Simulation summary

At the r2SCAN level, TaW (Cmmm) (remark: without LO-TO splitting) shows a highest zone-center phonon of 196 cm⁻¹.
At the PBE+D4 level, buetschliite (K₂CaC₂O₆) (under biaxial strain of -1.5% in the (0001) plane) shows a hole mass (harmonic mean over directions) of 2.183 m_e.
At the mBJ level, alpha-BiB₃O₆ (under biaxial strain of +2.25% in the (100) plane) shows a calculated smallest direct gap of 5.343 eV.
According to rev-vdW-DF2, hexagonal BN has a volume of 8.9 Å³ per atom. In experiments on it, the volume is 9.04 Å³/atom (diffraction).
According to PBE, ordered AlAs₀.₂Sb₀.₈ (Imm2) has a volume of 28.8 Å³ per atom.
At the PBEsol level, ZrVN₂ (P-6m2) (remark: doubtful) shows a mean Fermi velocity of 2.990 10⁵ m/s.
According to MACE-MPA-0 (machine-learned potential), Si₄GeCSn₂ (Cm) (under biaxial strain of +1.5% in the (001) plane) has a volume of 21.5 Å³ per atom.
According to PBEsol, NaLiCr2F8 (Immm) (+2.4% biaxial strain in the (100) plane) has a lattice constant a of 6.009 Å, a lattice constant b of 6.720 Å, a lattice constant c of 7.320 Å, a density of 3.212 g/cm³, a mean distance to the nearest neighbour of 1.941 Å and a shortest distance from Cr to its first shell of neighbours of 1.880 Å.